Computed values

According to SCAN, BaAl₂SnO₆ [P4/mmm, no. 123] has a DOS within ~0.2 eV of E_F of 0.158 states/eV per atom.
According to GGA-PBE, ordered Hf₀.₅Ti₀.₅O₂ [P2₁/m, no. 11] (under 1.5 GPa pressure) has a V/N of 10.9 Å3/atom.
At the AM05 level, NaI [Fm3̄m, no. 225] (-1% biaxial strain parallel to (111)) shows a direction-averaged hole mass m_h (harmonic mean) of 0.784 m0, a total energy per atom referenced to zero strain of 0.840 meV atom⁻¹ and a half-trace of the in-plane stress tensor (compression negative) of -0.256 GPa.
According to GGA-PBEsol, BaLaCu2O6 [P4/mmm] (remark: doubtful: it includes the strain energy of another functional's geometry) has an enthalpy of formation of -1.78 eV/atom.
At the PET-OMat-S+D3(BJ) (machine-learned potential) level, ordered Cd₀.₅Zn₀.₅S [P3m1, no. 156] shows a V/N of 22.2 Å3/atom.
According to GGA-PBE, Ta₃S₂ [Aem2, no. 39] (-1.5% biaxial strain parallel to (100)) has an a-axis length of 7.585 angstrom, a unit-cell parameter b of 17.13 angstrom, a c-axis length of 5.562 angstrom, a density ρ of 11.16 g/cc, a mean nearest-neighbor separation of 2.477 angstrom and a shortest center-to-vertex distance in the S coordination polyhedron of 2.432 angstrom. As measured, Ta3S2 (Aem2) has a = 7.478, b = 17.222, c = 5.605 Å (diffraction, on the paper's own axes).
According to PBE+D3(BJ), WSe₃ [P4/ncc, no. 130] ((001) biaxial strain, ε_∥ = -1.5%, ε_⊥ = 0) (remark: doubtful: the gap is so narrow that the bands may be inverted) has an electron band mass of 0.29 m0.
According to GFN1-xTB (tight binding), ordered W₀.₅Mo₀.₅S₀.₅Se₁.₅ [P3m1, no. 156] has a V/N of 18.8 Å3/atom.
According to GGA-PBEsol, ordered Mg₀.₃₇₅Zn₀.₆₂₅O [Pm, no. 6] (ordered Pm structure with 42% unlike-atom pairs) has an a-axis length of 7.639 angstrom, a unit-cell parameter b of 3.262 angstrom, a c-axis length of 7.640 angstrom, a density ρ of 4.620 g/cc, a mean nearest-neighbor separation of 1.969 angstrom and a β (conventional cell) of 94.74 °.
At the PET-OMAD-S+D3(BJ) (machine-learned potential) level, ordered MoS₁.₇₅Se₀.₂₅ [Pm, no. 6] (+2.25% strain applied along the [010] axis) shows a V/N of 16.8 Å3/atom.
At the GGA-PBEsol level, β-HgS [F4̄3m, no. 216] (with the lattice vectors of CdS) shows a mean nearest-neighbor separation of 2.523 angstrom and a Hg-site bond length averaged over the 4 nearest neighbours of 2.523 angstrom.
At the GGA-PBEsol level, antiperovskite Sc₃AlC [Pm3̄m, no. 221] (remark: doubtful) shows a DOS within ~0.2 eV of E_F of 0.217 states/eV per atom.
According to WC, BiVO₄ [P4̄m2, no. 115] (remark: without LO-TO splitting) has a highest Γ-point phonon frequency of 557 cm^-1. Experiment gives BiVO4 (monoclinic scheelite (clinobisvanite), C2/c) a highest zone-centre phonon of 826 cm⁻¹ (powder, Raman spectroscopy).
According to GGA-PBEsol, ordered Sn₀.₁Si₀.₉ [Imm2, no. 44] has a V/N of 21.2 Å3/atom.
According to r2SCAN+D3(BJ)-ATM, HfNF [F4̄3m, no. 216] (remark: doubtful) has a direction-averaged hole mass m_h (harmonic mean) of 1.294 m0.
At the MACE-MPA-0 (machine-learned potential) level, Pb₂SnTiO₆ [P4mm, no. 99] (+1% biaxial strain parallel to (001)) shows a V/N of 13.9 Å3/atom.